DFT results

| compound | space group | case | theory | result | measured |
|---|---|---|---|---|---|
| ordered Si₀.₅Sn₀.₅ | Cm, monoclinic | +1.5% (001) biaxial strain, out-of-plane dimension fixed | r2SCAN | density of states within about 0.2 eV of the Fermi energy 0.029 states/eV per atom; strain energy per atom 5.512 meV atom⁻¹; mean in-plane stress σ_∥ (positive = tensile) 2.119 GPa | - |
| Pt₃Ni₃GeSi₅ | Pm, monoclinic | - | PBEsol | distance from silicon to the closest atom in its first coordination shell 2.346 angstrom; first-shell Si bond distance (max.) 3.020 angstrom | - |
| ordered W₀.₅Mo₀.₅S₂ | Pm, monoclinic | +2.4% (001) biaxial strain, out-of-plane dimension fixed | GFN1-xTB (tight binding) | calculated bandgap energy 0.0 eV | unstrained W0.5Mo0.5S2 (alloy, P63/mmc): band gap = 1.4 eV (photoluminescence at ambient conditions) |
| Li₂SiWO₆ | P4/m, tetragonal | - | PBEsol | bulk elastic modulus 188 GPa | - |
| ordered HgSe₀.₂₅Te₀.₇₅ | P3m1, trigonal | - | PBE | C44 10.51 GPa; isotropic Poisson ratio (VRH) 0.343; longitudinal sound velocity v_l (polycrystalline) 2.642 km s⁻¹; isotropic aggregate V_S 1.292 km s⁻¹; Debye temperature (elastic) 131.6 K | - |
| ordered Cd₀.₇₅Hg₀.₂₅S₀.₂₅Te₀.₇₅ | P3m1, trigonal | - | PET-OMat-S (machine-learned potential) | C44 12.22 GPa | - |
| Pb₂CdSeTe₂ | I4mm, tetragonal | (001) biaxial strain, ε = +1% | r2SCAN | strain energy per atom 1.817 meV atom⁻¹; mean in-plane stress σ_∥ (positive = tensile) 1.016 GPa | - |
| SnGeSi | P3m1 | -3% uniaxial strain along [11-20] | LDA | calculated bandgap energy 0.0 eV | - |